monoclinic BeK2O2 (space group P21/c) by PBEsol => cell length a 7.034 Å, b lattice parameter 5.734 Å, c 10.46 Å [measured: a = 7.09 Å (X-ray diffraction, on the paper's own axes)]
monoclinic Pt3TeS2Se3 (space group Cm), neutral S-on-Se antisite defect (site 3 of 3), 27 atoms/cell by r2SCAN+D3(BJ) => density of electronic states g(E) within roughly 0.4 eV on either side of the Fermi level 0.180 states/eV per atom